Computed values

NiAl (space group R-3m), neutral Al vacancy, 32-atom cell, Ni-rich
functional: DFT (PBE)
defect formation enthalpy ΔHf: 1.09 eV

ordered Ta0.25Nb0.75N (space group Pmm2, orthorhombic)
functional: rev-vdW-DF2
N(E) within ~0.4 eV of EF: 0.200 states/eV per atom

CrLaGe3 (space group P63/mmc, hexagonal)
functional: SevenNet-0 (machine-learned potential)
volume: 19.3 Å^3/atom
experiment: volume 19.20 Å³/atom (295 K, diffraction)

Ni3Co2Fe3 (space group P-4m2, tetragonal)
functional: SevenNet-l3i5 (machine-learned potential)
C44: 136.9 GPa
νH: 0.319

In2Ni3Sb2 (space group Cm, monoclinic)
functional: DFT (PBE)
volume: 18.4 Å^3/atom

GaTe, sheet
functional: DFT (PBEsol)
valence band maximum below the vacuum level: 5.34 eV

wurtzite BN(11-20), 10.2 Å film
functional: HSEsol
calculated direct band gap: 5.688 eV
experiment: BN (hexagonal (layered), P63/mmc): smallest direct gap 6.42 eV (film, 300 K, photocurrent excitation spectroscopy)

ordered Ta0.6Nb0.4C (space group I4/mmm, tetragonal), boron replacing carbon (next to 4 Nb and 2 Ta), 20% B
functional: DFT (PBE)
N(E) within ~0.4 eV of EF: 0.339 states/eV per atom

PbSi2Ge3(010) (space group Imm2, orthorhombic), 12.2 Å film
functional: AM05
remark: doubtful: it includes the strain energy of another functional's geometry
surface energy: 0.97 J/m²

AlScO3 (space group R32, rhombohedral)
functional: DFT (PBE)
remark: doubtful
directionally averaged hole effective mass (harmonic mean): 1.825 mₑ

ordered W0.5Mo0.5STe (space group Cm, monoclinic), sheet, 1 layer
functional: r2SCAN+D3(BJ)
directionally averaged hole effective mass (harmonic mean): 0.522 mₑ

WGeSi(110) (space group I4mm, tetragonal), 7.0 Å film
functional: DFT (PBE)
surface energy: 1.90 J/m²